DFT results

C20H14S2 in P21/c, #14 by HSE06+D3 => V/N 10.2 Å³/atom [measured: volume 10.11 Å³/atom (93 K, diffraction)]
Ta2Se3 in P21/m, #11, +1.5% uniaxial strain along [100] by r2SCAN => V/N 20.5 Å³/atom
GeSi6C in Amm2, +0.75% uniaxial strain along [001] by PBEsol => V/N 17.7 Å³/atom
CoPd3Au2Sn8 in Pm by r2SCAN => V/N 21.3 Å³/atom
WFeNi6 in P4/mmm, #123 by PBEsol => V/N 11.1 Å³/atom
Zr2TaCu3 in P4/mmm, #123 by PET-OMat-S (machine-learned potential) => V/N 16.6 Å³/atom
NiGe in C2/m, #12 by LDA => V/N 12.7 Å³/atom [measured: NiGe (Pnma): volume 13.40 Å³/atom (diffraction)]
Fe2Rh5Pt in I4/mmm, #139, -1.5% biaxial strain in the (001) plane by PBEsol => V/N 13.3 Å³/atom
AgGaSe2 in P3m1 by PBEsol => V/N 21.3 Å³/atom [measured: AgGaSe2 (I-42d): volume 24.26 Å³/atom (diffraction)]
TaNb2Co2Al7 in Cm, #8, +1.5% uniaxial strain along [010] by PET-OMat-S (machine-learned potential) => V/N 15.3 Å³/atom
BaAgCrTe3 in P21/m, #11, no spin by r2SCAN => V/N 28.0 Å³/atom
Al2Ga2N3As in P3m1, #156 by PBEsol => V/N 13.4 Å³/atom
orthorhombic LaTaO4, -3% uniaxial strain along [100] by r2SCAN => V/N 13.6 Å³/atom [measured: unstrained LaTaO4 (Cmc21): volume 13.61 Å³/atom (diffraction)]
W3Sn in Pm-3n by PBEsol => V/N 16.5 Å³/atom
Be4ZnS5 in I-4m2, #119 by r2SCAN => V/N 15.4 Å³/atom
Ag2CuPS4 in Ama2, #40 by PBEsol => V/N 19.2 Å³/atom